When the (001) surface plane of Ga2CuBa (#63) (7.1 Å film) is calculated with EV93, the electron work function is 2.92 eV.
We ran HSE06 on Pd3Ti5 (#123) and found that its electronic density of states near the Fermi level (within about 0.2 eV) is 0.544 states/eV per atom.
We ran r²SCAN on a Cd dopant on a Cu site (site 2 of 4) in AlCu4Ni2 (#160) (6.25% Cd) and found that its electronic density of states near the Fermi level (within about 0.4 eV) is 0.618 states/eV per atom, its near-E_F spin polarization is -27.88 %, its net magnetic moment of the simulation cell (spin only) is 1.916 μ_B and its largest atomic spin magnetic moment is 0.517 μ_B.
We ran optB88-vdW on the (010) surface plane of Hf2N (#58) (10.9 Å film) and found that its electronic density of states near the Fermi level (within about 0.2 eV) is 0.714 states/eV per atom.
We ran r2SCAN+D3(BJ)-ATM+SOC on GeTe2 (C2/c) and found that its electronic density of states near the Fermi level (within about 0.2 eV) is 0.045 states/eV per atom.
We ran LDA on ZrNi5B2 (Immm) and found that its electronic density of states near the Fermi level (within about 0.2 eV) is 0.429 states/eV per atom.
When the (110) surface of ScZrRuAg (P4mm) (6.7 Å film) is calculated with r²SCAN, the calculated band gap E_g is 0.00 eV.
When a neutral vanadium antisite on the Au site (site 2 of 5) in Au12Pd3V (#123) (32-atom cell) is calculated with r²SCAN, the mean radial displacement of the defect's first coordination shell (positive outward) is -0.030 Å and the maximum change in position of a host atom is 0.046 Å.
We ran r²SCAN on the (110) surface plane of Cu2Sr3Ba (#12) (8.3 Å film) and found that its γ_surf is 0.52 J m⁻².
When GaAlPt2Mg (#42) is calculated with r²SCAN (remark: doubtful: the k-mesh, or the interpolation on it, may be too coarse), the lattice constant a is 8.207 Å and the c-axis length is 18.82 Å.
When the (100) surface plane of SrBa2S3 (#71) (11.0 Å film) is calculated with GGA-PBEsol, the ionisation energy is 3.79 eV.
When the (110) surface plane of SnPd2Tm (#225) (4.7 Å film) is calculated with PBEsol+U, the net spin moment is 0.26 μ_B/atom.
When GaIn3V (#166) is calculated with r²SCAN, the net spin moment is 0.20 μ_B/atom.
We ran r2SCAN+SOC on Cd2GeAs4 (#62) and found that its formation energy is -0.15 eV atom⁻¹.
When NiTa8 (#139) is calculated with EAM (force field), the compression modulus is 170 GPa.
When ZrAs (Fm-3m) is calculated with r²SCAN, the electronic density of states near the Fermi level (within about 0.4 eV) is 0.513 states/eV per atom and the frequency of the highest optical mode at Γ in the computed cell is 232.8 cm-1.
When the (010) surface plane of In3Mg2Ca3 (#71) (12.3 Å film) is calculated with LDA (remark: doubtful: it includes the strain energy of another functional's geometry), the γ_surf is 0.85 J m⁻².
We ran HSE06 on a Ta dopant on a Ti site (site 2 of 3) in In6Ti5 (#12) (1 in 15) and found that its electronic density of states near the Fermi level (within about 0.4 eV) is 0.478 states/eV per atom.
When the (100) surface plane of Cd3Mg2Te5 (#44) (4.6 Å film) is calculated with HSE06, the calculated band gap E_g is 3.11 eV. Experiment gives Cd0.6Mg0.4Te (alloy, F-43m) a band gap of 2.35 eV (film, 5 K).
We ran SevenNet-0 (machine-learned potential) on CdSnAsP (I212121) and found that its formation energy is -0.13 eV atom⁻¹.
When Cd6MgTe7 (#8) is calculated with r²SCAN, the lattice constant a is 8.014 Å, the unit-cell parameter b is 32.39 Å and the c-axis length is 4.631 Å.
When GaIn2Sc2N5 (#71) is calculated with DD-r2SCANH, the calculated width of the largest electronic gap close to E_F is 2.097 eV and the calculated occupied-unoccupied gap is 2.097 eV.
We ran HISS on the (110) surface of Mo4Cr (I4/m) (4.9 Å film) (remark: doubtful: it includes the strain energy of another functional's geometry) and found that its γ_surf is 3.83 J m⁻².
We ran GGA-PBEsol on Co3Si (Cmcm) and found that its formation energy is -0.39 eV atom⁻¹.